| formula | symmetry | functional | mean atomic volume [Å³/atom] | expt. |
|---|---|---|---|---|
| YAcO2Cl2 | Imma | DFT-r2SCAN | 19.7 | - |
| β-zirconium(II) iodide | - | r2SCAN+D3 | 32.2 | volume 31.73 Å³/atom (diffraction) |
| Lu3Rh3As2 | P-62m, no. 189 | DFT-r2SCAN | 18.5 | - |
| α-tellurium(IV) oxide | - | DFT-r2SCAN | 15.1 | volume 14.66 Å³/atom (diffraction) |
| MnFeGaGe2 | P3m1, no. 156 | DFT-r2SCAN | 15.3 | - |
| LiSrP | P-6m2, no. 187 | HSEsol | 21.8 | - |
| NaCu4Si2 | R-3m, no. 166 | r2SCAN+rVV10 | 15.2 | - |
| Li4ZnF6 | C2/m | DFT-r2SCAN | 9.3 | - |
| NaLu3O4I2 | Cmcm, no. 63 | DFT-PBE | 21.0 | - |
| Ti2TaMnOs4 | I4/mmm, no. 139 | DFT-r2SCAN | 14.7 | - |
| Na2B2S5 | Cmcm, no. 63 | DFT-PBE | 26.3 | Na2B2S5 (Pnma): volume 21.45 Å³/atom (diffraction) |
| niobium(IV) telluride | P2/m, no. 10 | r2SCAN+rVV10 | 27.2 | NbTe2 (C2/m): volume 26.20 Å³/atom (diffraction) |